First-principles data

| crystal | space group | theory | compression modulus [GPa] | expt. |
|---|---|---|---|---|
| cubic Mn3Sn | Pm-3m | r²SCAN | 78 | Mn3Sn (hexagonal kagome, antiferromagnetic, P63/mmc): bulk modulus 64.5 GPa (single crystal, 300 K, resonant ultrasound spectroscopy) |
| Ba2Sr2As2O | I4/mmm | r²SCAN+rVV10 | 49 | - |
| orthorhombic HfCrSi | Pnma | r²SCAN | 134 | - |
| triclinic Lu24Cu7FeO48 | P-1 | r²SCAN+U | 167 | - |
| cubic Sc3TlN | Pm-3m | r²SCAN | 115 | - |
| tetragonal Cu2MgSnTe4 | I-42m | r²SCAN+rVV10 | 50 | - |
| rhombohedral InGaAsP | R3m | r²SCAN+rVV10 | 72 | - |
| α-MnS | Fm-3m | r²SCAN+rVV10 | 87 | bulk modulus 72 GPa |
| tetragonal Sc11Ge10 | I4/mmm | GGA-PBEsol | 93 | - |
| monoclinic RbEr(SeO3)Cl2 | P2_1/c | r²SCAN | 30 | - |
| orthorhombic Sc2Ni3Si4 | Cmce | r²SCAN | 158 | - |
| D03 Fe3Co | Fm-3m | r²SCAN | 203 | - |